## Ce2CuGa3 [P6/mmm]
DFT-r2SCAN results
density: 6.90 g/cm³
energy above competing phases: 27 meV/atom
cohesive energy: 3.97 eV/atom
states at Fermi level: 0.99 per eV per atom

## KMg$_{12}$O$_{10}$F$_{5}$ [P4/mmm]
DFT-r2SCAN results
density: 3.40 g/cm³
energy above competing phases: 36 meV/atom
cohesive energy: 5.07 eV/atom

## LuSc$_{3}$O$_{6}$ [R3]
DFT-r2SCAN results
shear modulus: 85 GPa
Young's modulus: 220 GPa

## Ti2TaMoC4 [P63/mmc], (10-10) surface
DFT-r2SCAN results
surface energy: 2.36 J/m2

## Ni$_{6}$Sn$_{2}$C [Fm$\bar{3}$m], face: (1 0 0)
a learned potential, on slabs that it relaxed and DFT didn't results
mean surface energy of the equilibrium shape, from slabs that a learned potential relaxed and DFT didn't: 1.63 J/m²
share of the equilibrium shape on its main form of face, from slabs that a learned potential relaxed and DFT didn't: 74 %
flatness of the equilibrium shape, from slabs that a learned potential relaxed and DFT didn't: 1
elongation of the equilibrium shape, from slabs that a learned potential relaxed and DFT didn't: 1
sphericity of the equilibrium shape, from slabs that a learned potential relaxed and DFT didn't: 0.92
share of the equilibrium shape on {100}, from slabs that a learned potential relaxed and DFT didn't: 10 %

## PuNi3-type YIr$_{3}$
DFT-r2SCAN results
formation energy: -0.65 eV/atom

## NaLa$_{5}$S$_{8}$ [I$\bar{4}$]
r²SCAN+rVV10 results
bulk modulus: 71 GPa

## CsSc3ZrS6 [P21/m]
DFT-r2SCAN results
bulk modulus: 43 GPa

## Zr$_{2}$Fe$_{2}$GeSi [Pmc2$_{1}$]
DFT-r2SCAN results
shear modulus: 89 GPa
Young's modulus: 221 GPa

## Mg10Sb2Te7 [R-3m], (10-17) surface
r²SCAN+rVV10 results
surface energy: 0.56 J/m2

## La$_{3}$CNCl$_{2}$ [R3m]
r²SCAN+rVV10 results
volume: 23.7 Å³/atom

## T′-lanthanum cuprate [I4/mmm]
a learned potential, Reuss's bound at 300 K, on a structure that the potential relaxed and DFT didn't results
Reuss bulk modulus at 300 K by a learned potential: 135.5 GPa
experiment: La2CuO4 (Cmce): bulk modulus = 113 GPa (single crystal, 297 K, from the measured stiffnesses, resonant ultrasound)

## Li7V8B18F2 [P-3m1]
DFT-r2SCAN results
calculated band gap: 0.00 eV

## Na$_{5}$Nd$_{4}$Au(BO$_{3}$)$_{6}$ [Cm]
DFT-r2SCAN results
density: 4.98 g/cm³
energy above competing phases: 28 meV/atom

## nickel aluminate [P1]
r²SCAN+U results
calculated band gap: 3.05 eV
experiment: NiAl2O4 (spinel, Fd-3m): optical gap = 3.34 eV (ceramic, 298 K, direct-transition plot, UV-Vis absorption)

## CaY$_{2}$PN$_{4}$F [I4/mcm]
DFT-r2SCAN results
calculated least direct gap: 2.19 eV

## Pb$_{3}$O$_{2}$(OH)$_{2}$ [R3c]
DFT-r2SCAN results
density-of-states mass of the electrons: 0.45 mₑ
density-of-states mass of the holes: 11.26 mₑ
mean hole mass in r2SCAN: 5.23 mₑ
electrons' least distance to the next band, among the states near their edge: 0.84 eV
electron mass in the lightest direction: 0.42 mₑ
electron mass in the heaviest direction: 0.48 mₑ

## SrCaY₂Co₂Ru₂Si₄ [P222₁]
DFT-r2SCAN results
mean surface energy of the equilibrium shape: 0.73 J/m²
share of the equilibrium shape on its main form of face: 64 %
flatness of the equilibrium shape: 3.86
elongation of the equilibrium shape: 1.01
formation energy of a 5 nm particle: -0.495 eV per atom

## Ru2GaP [P21], (110) surface
r²SCAN+rVV10 results
surface energy: 2.18 J/m2

## TlYTeSe [R3m]
DFT-HSE06 results
calculated least direct gap: 2.36 eV
calculated band gap with spin-orbit coupling: 1.27 eV

## Al$_{2}$TiV$_{3}$O$_{8}$ [R$\bar{3}$m], neutral v$_{O}$
DFT-r2SCAN results
change of the net moment by a vacancy: 0.84 μB

## Lu2O2S [P-3m1]
DFT-HSE06 results
calculated least direct gap: 4.24 eV
calculated band gap with spin-orbit coupling: 4.11 eV
experiment: optical gap = 4.48 eV (at an unstated temperature, by diffuse reflectance, on a powder)

## Mg$_{3}$Pt$_{3}$Au$_{2}$B [P$\bar{6}$2m]
DFT-r2SCAN results
volume: 15.2 Å³/atom

## Sr4Ca3PbS8 [R-3m]
r²SCAN+rVV10 results
volume: 25.5 Å³/atom